Computed values

rhombohedral Li-Sn compound Li$_7$Sn (R-3m, #166) | PBE | mean atomic volume: 18.6 Å³/atom
trigonal Ge$_5$As$_2$Te$_8$ (P-3m1, #164) | r²SCAN+rVV10 | mean atomic volume: 26.8 Å³/atom
Cs2ZnSiS4 (Imm2) | r²SCAN+rVV10 | mean atomic volume: 29.4 Å³/atom
TaBO4 (I41/a) | PBE0 | mean atomic volume: 8.1 Å³/atom [measured: TaBO4 (I41/amd): volume = 8.82 Å³/atom (diffraction)]
BaIn2Po4 (I422) | r²SCAN | mean atomic volume: 41.0 Å³/atom
tetragonal rubidium antimonide (Rb$_3$Sb$_2$) (P4/mbm, #127) | r²SCAN+rVV10 | mean atomic volume: 45.7 Å³/atom
cubic rubidium lithium aluminum fluoride (Rb$_2$LiAlF$_6$) (Fm-3m, #225) | r²SCAN+rVV10 | mean atomic volume: 12.9 Å³/atom
triclinic Cs$_3$LiBS$_4$ (P-1, #2) | PBE | mean atomic volume: 33.7 Å³/atom
Co2Cr2O7 (C2/m) | r²SCAN+U | mean atomic volume: 11.2 Å³/atom
monoclinic Sr$_2$Fe$_3$O$_6$Cl (P2$_1$, #4) | r²SCAN | mean atomic volume: 18.8 Å³/atom
triclinic IrGe$_3$BAs$_4$ (P1, #1) | r²SCAN | mean atomic volume: 18.4 Å³/atom
BaIn2Se4 (I422) | r²SCAN | mean atomic volume: 31.9 Å³/atom